CuZn2GaS4 (#121) (-0.75% uniaxial deformation along [001]) was studied in PET-OMat-S (machine-learned potential), where its mean atomic volume equals 20 Å³/atom. When unstrained CuZn2GaS4 (I-42m) is measured, the volume is 19.03 Å³/atom (299 K, diffraction).
YRh3B (#221) (at the lattice parameters of LaRh3B) was studied in PBE, where its mean distance to the closest neighbouring atom equals 2.317 angstrom and its average Y-site bond length (12 nearest neighbors) equals 3.026 angstrom.
Within PBEsol, Sr3LaTaAl3O12 (#38) (-0.8% uniaxial deformation along [100]) is found to have an average DOS within approximately ±0.4 eV of the Fermi level of 0.252 states/eV per atom, an energy difference ΔE with respect to the unstrained lattice of 0.641 meV atom⁻¹ and a σ (uniaxial, tension positive) of -2.170 GPa.
Ti2Ir3Pt3B2 (#99) (at p = 12 GPa) was studied in MACE-MPA-0 (machine-learned potential), where its mean atomic volume equals 14 Å³/atom.